Simulation summary

When unstrained NiO (Fm-3m) is measured, the volume is 9.12 Å³/atom (diffraction). With r2SCAN, we obtain for NiO (R3̄m) (-0.75% uniaxial deformation along [11̄00]) a cell volume per atom of 9.0 Å³/atom. Calculations on Ca₂HgO₃ (P3̄m1) with DD-PBE0 yield a theoretical Eg^dir of 3.082 eV.